LDA run on lead tin oxide (PbSnO₂), 2D slab, biaxial in-plane strain ε = +1.6% finished: electron effective mass = 0.53 electron masses
PW91 run on ordered In₀.₅Ga₀.₅N [P3m1, #156], +1.5% uniaxial strain parallel to [11̄00] finished: electron effective mass = 0.06 electron masses
rVV10 run on NiPS₃ [C2/m, #12] finished: magnetic moment = 0.00 μB per atom
GGA-PBE run on rhombohedral Al₄C₃ [R3̄m, #166], (112̄0) biaxial strain, ε = +2.4% finished: lowest optical phonon at the zone centre (negative if imaginary) = 167.2 cm⁻¹
GGA-PBEsol run on tin zinc telluride (SnZnTe₂), 2D slab (remark: doubtful) finished: ionization energy = 5.64 eV
GGA-PBE run on CoPtGeSi [Pmn2₁, #31] finished: volume = 14.4 Å³ per atom
vdW-DF run on zirconium tantalum carbide (ZrTa₃C₄) [R3̄m, #166] finished: volume = 11.9 Å³ per atom
GGA-PBE run on intermetallic Mg₂ScTa [Pmm2, #25], (001) biaxial strain, ε = +2.4% finished: calculated band gap = 0.00 eV
GGA-PBE run on CoAuAgPb [R-3m], at 5 GPa finished: density of states within about 0.2 eV of the Fermi level = 0.881 states/eV per atom, spin polarisation near the Fermi level = -65.02 %, largest spin moment on one atom = 1.417 μB
r²SCAN+D3(BJ) run on ordered In₀.₂₅Ga₀.₇₅Te₀.₃₇₅Se₀.₆₂₅ [P3m1, #156], pressure: 2 GPa finished: hole mass (harmonic mean over directions) = 0.214 m_e
rev-vdW-DF2 run on Nb4WSi5 [R-3m] finished: density of states within about 0.2 eV of the Fermi level = 0.642 states/eV per atom
GGA-PBEsol run on MgAlPO₅ [P2₁/c, #14], [010], [001] shear strain component = +2.25% finished: energy relative to the unstrained cell = 0.893 meV/atom, shear stress = 0.998 GPa
HSE06@PBE run on ordered Sn₀.₅Ge₀.₂₅Si₀.₂₅O₂ [Cmmm, #65] finished: calculated smallest direct gap = 3.283 eV
GGA-PBE run on intermetallic Ce₃In [Pm3̄m, #221] finished: density of states within about 0.2 eV of the Fermi level = 2.952 states/eV per atom, mean Fermi velocity = 1.403 10⁵ m/s, spin polarisation near the Fermi level = 31.74 %, largest spin moment on one atom = 0.563 μB
LDA run on ScGe₂GaTe₅ [P3m1, #156], constrained to the ScGe₂SbTe₅ lattice finished: density of states within about 0.2 eV of the Fermi level = 0.421 states/eV per atom
vdW-DF-cx run on CdSn3O4 [Cm] (remark: doubtful: it relaxed to a cell whose proportions differ from the given one's by over 8%) finished: volume = 15.9 Å³ per atom
GW (G₀W₀@PBE) run on ordered In₀.₇₅Ga₀.₂₅Se₀.₅S₀.₅ [P3m1, #156], (0001) biaxial strain, ε = +3% finished: calculated band gap = 0.27 eV
GGA-PBE run on MgSiN₂ [P6̄m2, #187], constrained to the MgGeN₂ lattice (remark: doubtful) finished: density of states within about 0.2 eV of the Fermi level = 0.049 states/eV per atom
GGA-PBE run on intermetallic Au₅Ag [P2/m, #10], (001) biaxial strain, ε = +1.2% finished: longest distance from Ag to its first shell of neighbours = 2.995 Å, strain normal to the (001) plane = -1.392 %
PET-OMat-S (machine-learned potential) run on cubic Mn₃Ga [Fm3̄m, #225] (remark: not the ground state) finished: formation energy = -0.07 eV per atom
PBEsol+D3 run on MgSnO2 [P21/m] (remark: doubtful: it includes the strain energy of another functional's geometry) finished: formation energy = -1.90 eV per atom
Stillinger-Weber (force field) run on HgZn3Se2Te2 [P3m1], -3% biaxial strain in the (0001) plane finished: volume = 25.8 Å³ per atom
PET-MAD-S 1.6 (machine-learned potential) run on NaLi₂CuTiSe₄ [P4̄2m, #111], (001) biaxial strain, ε = -2% finished: volume = 24.0 Å³ per atom
GGA-PBE run on GeTiO₄ [P6₃, #173] (remark: doubtful) finished: electron effective mass = 3.10 electron masses
GGA-PBEsol run on TiSiO₄ [F222, #22] finished: elastic Debye temperature = 415.7 K
MACE-MPA-0 (machine-learned potential) run on ordered Ga₀.₅Al₀.₅P [R3m, #160] finished: volume = 20.8 Å³ per atom
MACE-MPA-0 (machine-learned potential) run on hexagonal La2O3 [P-3m1] (remark: without LO-TO splitting) finished: highest zone-center phonon = 408 cm⁻¹; vs lab value: highest zone-centre phonon = 408 cm⁻¹ (single crystal, Raman spectroscopy)
HSE06 run on ordered In₀.₁₂₅Ga₀.₈₇₅P₀.₁₂₅As₀.₈₇₅ [Cm, #8] finished: calculated smallest direct gap = 0.906 eV
GGA-PBEsol run on cadmium ruthenium phosphide (CdRuP₂) [R3m, #160] finished: mean Fermi velocity = 3.686 10⁵ m/s
r²SCAN run on Heusler MnNi2Ge [Fm-3m] (remark: without LO-TO splitting) finished: highest zone-center phonon = 252 cm⁻¹
GGA-PBE run on SnSi₆C₇ [I4̄m2, #119], (001) biaxial strain, ε = -1% finished: volume = 11.1 Å³ per atom
GGA-PBEsol run on Sb₂SeTe₂, 2D slab, biaxial in-plane strain ε = +1% finished: energy relative to the unstrained cell = 1.182 meV/atom, mean in-plane stress, positive in tension = 0.795 N/m